{"compound": "Fe2AlB2", "space_group": "Cmmm", "method": "WC", "magnetic moment per atom [μB/atom]": 0.5, "measured": "saturation moment per atom 0.5 μB (orthorhombic AlFe2B2 type, powder, SQUID magnetometry)"}
{"compound": "Ca1 Mn1 O4 Sc1", "space_group": "P212121", "method": "PBE+U", "magnetic moment per atom [μB/atom]": 0.0}
{"compound": "Ga2 Ti1", "space_group": "P6/mmm", "method": "DFT-PBEsol", "magnetic moment per atom [μB/atom]": 0.1}
{"compound": "Co7 Cu1", "space_group": "P4/mmm", "method": "DFT-r2SCAN", "magnetic moment per atom [μB/atom]": 1.6}
{"compound": "Bi2 Mn1 Se4", "space_group": "C2/m", "system": "-1.5% biaxial strain in the (001) plane", "method": "DFT-r2SCAN", "magnetic moment per atom [μB/atom]": 0.7}
{"compound": "Li1 Mn1 Se1 Te1", "space_group": "Cm", "system": "+3% uniaxial strain along [100]", "method": "DFT-PBE", "magnetic moment per atom [μB/atom]": 0.0}
{"compound": "Ni3TeO6", "space_group": "R3", "method": "mBJ", "magnetic moment per atom [μB/atom]": 0.2}
{"compound": "nickel (Ni)", "method": "DFT (LDA)", "magnetic moment per atom [μB/atom]": 0.6, "measured": "saturation moment per atom 0.6 μB (fcc)"}
{"compound": "Mo1 Se8 Ti1 Zr2", "system": "sheet", "method": "DFT-PBEsol", "magnetic moment per atom [μB/atom]": 0.1}
{"compound": "L10 PtMn", "system": "+3% shear strain between [100] and [001]", "method": "DFT (LDA)", "magnetic moment per atom [μB/atom]": 0.0}
{"compound": "Sr3TiRuO7", "space_group": "I4mm", "method": "DFT-PBEsol", "remark": "doubtful", "magnetic moment per atom [μB/atom]": 0.0}
{"compound": "Fe1 Pt6 Si1", "space_group": "P4/mmm", "method": "DFT-PBE", "magnetic moment per atom [μB/atom]": 0.0}
{"compound": "Fe1 Se4 Ta4 Te4", "space_group": "F-43m", "method": "DFT (LDA)", "remark": "not the ground state", "magnetic moment per atom [μB/atom]": 0.3}
{"compound": "Al2 Co3 Pt3", "space_group": "Fmmm", "method": "DFT-r2SCAN", "magnetic moment per atom [μB/atom]": 0.6}
{"compound": "FePdAgIn", "space_group": "F-43m", "system": "at 4 GPa", "method": "DFT-PBE", "magnetic moment per atom [μB/atom]": 0.8}
{"compound": "Nd1 Rb1 Te2", "space_group": "R-3m", "system": "on the lattice of KNdTe2", "method": "DFT-PBE", "magnetic moment per atom [μB/atom]": 0.8}
{"compound": "Mn3 Sn1", "space_group": "P63/mmc", "system": "spins ferromagnetic", "method": "DFT-PBEsol", "magnetic moment per atom [μB/atom]": 1.3}
{"compound": "Br2 Mo1 N2 Te1", "space_group": "P-6m2", "method": "LAK", "remark": "doubtful", "magnetic moment per atom [μB/atom]": 0.1}
{"compound": "praseodymium cuprate (Pr2CuO4)", "space_group": "I4/mmm", "method": "DFT-PBEsol", "magnetic moment per atom [μB/atom]": 0.5}
{"compound": "Heusler MnNi2Ge", "space_group": "Fm-3m", "system": "+3% uniaxial strain along [001]", "method": "DFT-r2SCAN", "magnetic moment per atom [μB/atom]": 1.1}
{"compound": "chromium oxide bromide (CrOBr)", "system": "sheet, +3% biaxial strain in its plane", "method": "DFT-PBE", "magnetic moment per atom [μB/atom]": 1.0}
{"compound": "GdGaO3", "space_group": "R3c", "method": "DFT-HSE06", "magnetic moment per atom [μB/atom]": 1.4}
{"compound": "Mn1 O6 Si2 Zn1", "space_group": "C2/c", "method": "DFT-r2SCAN", "magnetic moment per atom [μB/atom]": 0.0}
{"compound": "Pb4MnAs3O13", "space_group": "R3m", "method": "PBE+U", "magnetic moment per atom [μB/atom]": 0.2}